First-principles data

With r²SCAN, we obtain for Y6InAgZn4 (space group I4/mmm) an enthalpy of formation of -0.44 eV per atom.
Calculations on CaZn3O4 (space group Amm2) with PBEsol on HSE06 bands + SOC yield a one-third of the trace of the electron mobility tensor at room temperature of 190.9 cm2/V·s.
With PET-OMat-S (machine-learned potential), we obtain for MnFe2ZnN (space group P4/mmm) ((110)-plane biaxial strain: +1%) (remark: without LO-TO splitting) a highest optical phonon frequency at Γ of 586 cm-1.
With PBEsol, we obtain for TiSiC2 (space group P-4m2) (at 5 gigapascals) a mean atomic volume of 11.3 Å³ per atom.
With TASK, we obtain for strontium zincate (space group R-3m) ((10-10)-plane biaxial strain: +1%) a theoretical minimum vertical band gap of 4.394 eV. Measurements on SrZnO2 (Pnma) find a band gap of 3.95 eV (nanostructure, optical absorption edge).
With LDA, we obtain for Mg2ScSn (space group P4/mmm) (at 2 gigapascals) (remark: without LO-TO splitting) a highest optical phonon frequency at Γ of 292 cm-1.
Calculations on Cs2PbCl2At2 (space group I4/mmm) with PET-MAD-S 1.6 (machine-learned potential) (remark: without LO-TO splitting) yield a highest optical phonon frequency at Γ of 124 cm-1.
With r²SCAN, we obtain for HgZn3Te3S (space group Cm) an enthalpy of formation of -0.49 eV per atom.
With r²SCAN, we obtain for Tl2CdPbBr6 (space group R3) a lowest zone-center optical phonon frequency (negative if imaginary) of 29.52 cm-1, a relative permittivity εr (electronic contribution, averaged over directions) of 4.340, a mean long-wavelength refractive index of 2.083 and a refractive index difference ne − no of -0.050.
With r2SCAN+rVV10, we obtain for CrPt4Pd (space group Pmmm) a total magnetic moment per atom of 0.34 μ_B/atom.
Calculations on LaIrSb (space group I4_1md) with LDA (remark: doubtful: it includes the strain energy of another functional's geometry) yield an enthalpy of formation of -0.80 eV per atom.
With HSE06, we obtain for CdZnO2 (space group Pmc2_1) a theoretical minimum vertical band gap of 1.582 eV.
With MACE-MPA-0 (machine-learned potential), we obtain for In5NP3As (space group R3m) a C44 of 22.90 GPa, a VRH Poisson's ratio of 0.329, a hardness (Vickers, empirical estimate) of 4.027 GPa, a polycrystalline P-wave velocity of 4.556 km s⁻¹, a polycrystalline shear wave velocity of 2.300 km s⁻¹ and a Debye temperature derived from elastic moduli of 262.9 K.
With RPA@r2SCAN, we obtain for TiGe3C4 (space group P3m1) an enthalpy of formation of 0.22 eV per atom.
With revPBE0, we obtain for MgZnO2 (space group P4/nmm) (at 3 gigapascals) a theoretical band-gap energy of 4.69 eV. In experiments on Mg0.5Zn0.5O (alloy), the band gap is 4.5 eV (film).
Calculations on Cd2Pb2SSe2Te (space group Amm2) with PBEsol+D3 yield a theoretical minimum vertical band gap of 1.022 eV.
Calculations on HfIrCu (space group Cmcm) (+0.8% biaxial strain in the (010) plane) with HSE06 yield a mean atomic volume of 16.3 Å³ per atom.
With HSE06, we obtain for In2NAs (space group P-4m2) (-2.4% biaxial strain in the (001) plane, other dimensions held) a theoretical band-gap energy of 0.00 eV.
Calculations on Al5P3Sb2 (space group I-4m2) with BEEF-vdW yield an enthalpy of formation of -0.39 eV per atom.
With PBEsol, we obtain for ZrCuSn (space group P6_3mc) ((0001)-plane biaxial strain: +1.5%) a lowest zone-center optical phonon frequency (negative if imaginary) of 91.09 cm-1.
With PBEsol, we obtain for Ga2B4N3P3 (space group C222) a bulk elastic modulus of 188 GPa.
With PBEsol, we obtain for Ba2SrCaAu (space group P4/mmm) a lowest zone-center optical phonon frequency (negative if imaginary) of 36.40 cm-1, a ρph(300 K) in the ab plane of 39.10 μΩ·cm, a 300 K lattice-scattering resistivity along c of 39.27 μΩ·cm, an electron-phonon coupling strength λ of 0.197 and an electron mean free path λ (300 K) of 10.08 nm.
Calculations on Cd2Zn3S2Se3 (space group Imm2) (+1.5% biaxial strain in the (001) plane) with RS-DDH yield a theoretical minimum vertical band gap of 2.116 eV.
Calculations on delafossite CuAlO2 (space group R-3m) with AM05 yield a mean atomic volume of 10.0 Å³ per atom. In experiments on CuAlO2 (R-3m), the volume is 10.04 Å³/atom (diffraction).